Simulation summary

GGA-PBEsol run on OsRu3GeSn3 (space group #1) finished: volume per atom = 16.3 Å³ per atom
rVV10 run on 3C-SiC (space group #216) finished: volume per atom = 10.7 Å³ per atom [experiment: volume 10.35 Å³/atom (diffraction)]
GGA-PBE run on InGa2Al3N6 (space group #8) finished: volume per atom = 11.8 Å³ per atom
r2SCAN+D3(BJ) run on NbWS2Se2 (space group Pm) finished: volume per atom = 20.0 Å³ per atom
r²SCAN run on Zr8SiCN6 (space group #12) finished: volume per atom = 13.1 Å³ per atom
SevenNet-0 (machine-learned potential) run on ordered Si0.5Ge0.5 (space group #186) finished: volume per atom = 22.0 Å³ per atom
r²SCAN run on CdGa2Se4 (space group C2) finished: volume per atom = 26.1 Å³ per atom [experiment: CdGa2Se4 (I-4): volume 25.28 Å³/atom (diffraction)]
GGA-PBEsol run on HgInGaTe4 (space group #82) finished: volume per atom = 32.5 Å³ per atom